With DFT (PBEsol), we obtain for FeCo2Ni3 [C2/m] (at 5 GPa) a volume of 10 A^3/atom.
With WC, we obtain for FRb [P6₃/mmc, no. 194] a volume of 27 A^3/atom. Experimentally, FRb (Fm-3m) has a volume of 22.43 Å³/atom (diffraction).
With DFT (PBE), we obtain for CHfN₂Zr₂ [P3m1, no. 156] (-3% biaxial strain in the (11-20) plane) a volume of 12 A^3/atom.
With DFT (PBEsol), we obtain for tetragonal O₃PbTi [P4mm, no. 99] (at 2.5 GPa) a volume of 12 A^3/atom. Experiment gives O3PbTi (P4mm) at ambient pressure a volume of 12.68 Å³/atom (298 K, diffraction).
With PBE+U, we obtain for ErGdGe₄Ir₂ [Immm, no. 71] a volume of 19 A^3/atom.
Calculations on Ag₂Se [Pn-3m, no. 224] with DFT (PBEsol) yield a volume of 29 A^3/atom. When Ag2Se (P212121) is measured, the volume is 19.80 Å³/atom (diffraction).
Calculations on CSi [Pnnm, no. 58] with DFT (PBEsol) yield a volume of 11 A^3/atom. As measured, CSi (R3m) has a volume of 10.35 Å³/atom (diffraction).
With r2SCAN meta-GGA, we obtain for BeP₂SSc₂ [P-6m2, no. 187] a volume of 21 A^3/atom.